Calculated properties

| Crystal | Space group | Case | Functional | Remark | Result | observed |
|---|---|---|---|---|---|---|
| SnGa4Sb2Te | I-42m, #121 | Cl interstitial (Cl_i) | r2SCAN+rVV10, against HSE06's band edges | - | donor ionization energy ΔE_D from the conduction band edge 0.15 eV; acceptor energy level E_A measured from the top of the valence band 0.64 eV; deepest defect transition level, from the nearer of the VBM and CBM 0.15 eV | - |
| Ti7ThPb8O32 | Fmm2, #42 | - | HSE06 | - | magnetization M 0.00 Bohr magnetons per atom | - |
| Fe4Cr | Fmmm, #69 | (102)-oriented surface | r²SCAN | - | vacuum work function 3.90 eV | - |
| TiHfN2 | P4/mmm, #123 | (001)-oriented surface | r²SCAN | on the TiN side of (001), O next to Ti, H to N and Ti | DFT-r2SCAN reaction barrier for H2O dissociation from the adsorbed molecular precursor 0.15 eV; E_TS(H2O dissociation, r²SCAN) -0.568 eV | - |
| potassium hexachloromolybdate(III) | P21/c, #14 | - | r2SCAN+U+rVV10 | - | formation energy per atom -1.92 eV per atom | - |
| Sn2Mg2AsP3 | C2, #5 | Co substituting for Sn (Co_Sn) | r2SCAN+rVV10, against HSE06's band edges | - | donor ionization energy ΔE_D from the conduction band edge 1.49 eV; acceptor energy level E_A measured from the top of the valence band 0.75 eV; deepest defect transition level, from the nearer of the VBM and CBM 0.78 eV | - |
| AlGa7P8 | F-43m, #216 | Si substituting for P (Si_P) | r2SCAN, against HSE06's band edges | - | deepest defect transition level, from the nearer of the VBM and CBM 0.24 eV; E_A − E_V of the dopant 0.24 eV | - |
| CdSc2S4 | Fd-3m | (310) surface | r²SCAN | - | surface energy σ 0.76 J m-2 | - |
| Sr4Ba3O7 | R-3m, #166 | - | r2SCAN+rVV10 | - | cell volume per atom 18.6 A^3/atom | - |
| Ta2Te3 | C2/m, #12 | (20-1)-oriented surface | vdW-DF-cx | - | vacuum work function 4.73 eV | - |
| BeZr4N2 | Cmcm, #63 | (130)-oriented surface | RPBE | - | RPBE adsorption energy of H -1.241 eV | - |
| CoFeP | Pnma, #62 | (101)-oriented surface | r²SCAN | - | vacuum work function 4.51 eV | - |
| Al2Ta3N | P4132, #213 | (310)-oriented surface | r2SCAN+rVV10 | - | surface energy σ 2.73 J m-2 | - |
| Ir2BiO6 | P-31m, #162 | - | r²SCAN | - | area-averaged γ of the equilibrium crystal shape (ECS) 0.895 J m-2; Wulff shape flatness 1.84; elongation of the Wulff shape 1; formation energy of a 5-nanometer particle -0.846 eV per atom | - |
| W5N6 | P63/mcm, #193 | H interstitial (H_i) | r²SCAN | - | H binding energy (one added atom) -1.51 eV; partial atomic volume of a single added H atom 2.2 Å^3; total magnetic moment of the cell with one extra H atom relative to the pristine cell 0.00 μB | - |
| Zn4Se3S | I-42m, #121 | (001)-oriented surface | r²SCAN | - | surface energy σ 0.63 J m-2 | - |
| Pd7CaSe16O40 | P-1, #2 | - | HSE06+D3 | - | cell volume per atom 14.5 A^3/atom | - |
| Sc2Fe3Au | R-3m | - | r²SCAN | - | cell volume per atom 15.8 A^3/atom | - |
| HgMgTe2 | R3m, #160 | Cu interstitial (Cu_i) | a hydrogen-like model (on r2SCAN+rVV10's band mass) | a hydrogen-like estimate | donor ionization energy ΔE_D from the conduction band edge 0.01 eV; deepest defect transition level, from the nearer of the VBM and CBM 0.01 eV | - |
| Ga2Au3Cs | Pnma, #62 | - | r²SCAN | - | magnetization M 0.00 Bohr magnetons per atom | - |
| Zr2O | P-31m, #162 | (10-10)-oriented surface | r²SCAN | - | surface energy σ 1.94 J m-2 | - |
| Nb8Ti8TlSb7O48 | P1, #1 | (011)-oriented surface | r²SCAN | - | surface energy σ 0.90 J m-2 | - |
| thortveitite-type indium germanate | - | - | PBE0 | - | cell volume per atom 12.9 A^3/atom | volume = 12.54 Å³/atom (diffraction) |
| Zr3TaC4 | Pm-3m | (100) surface | the study of adsorption in HSE06 (starting from r2SCAN's structures) | - | H adsorption energy (HSE06) -0.46 eV | - |
| Hg1201 | P4/mmm, #123 | - | r²SCAN | - | G-modulus 26 GPa; modulus of elasticity 69 GPa | - |
| CaMg2Pt3 | P6/mmm | (0001) surface | r²SCAN | - | vacuum work function 3.43 eV | - |
| Mo3ZrB2C2 | Amm2, #38 | - | r²SCAN | - | bulk modulus B_0 290 GPa | - |
| Zr5Hf3N8 | R-3m, #166 | - | LDA | - | magnetization M 0.00 Bohr magnetons per atom | - |
| Rb2Te3 | Pnma, #62 | (201)-oriented surface | the study of adsorption in HSE06+D4 (starting from r2SCAN+rVV10's structures) | - | CO adsorption energy (HSE06+D4) -0.21 eV | - |
| AuV5 | P-3c1, #165 | - | r²SCAN | - | maximum local magnetic moment 0.68 μB; magnetisation μ_0M 0.00 T; magnitude of the spin polarisation of the Fermi-level density of states 0.00 %; E(lowest non-FM order) − E(FM) -4 meV per magnetic atom | - |
| mercury(II) hexafluorosilicate | R-3, #148 | - | G0W0 from r2SCAN (with r2SCAN's spin-orbit coupling added) | - | minimum vertical band gap from one-shot GW with spin-orbit coupling 7.41 eV; theoretical E_g,dir − E_g (G0W0+SOC) 0.28 eV | - |
| Gd4O4Se3 | Amm2 | - | r²SCAN | - | cell volume per atom 18.7 A^3/atom | - |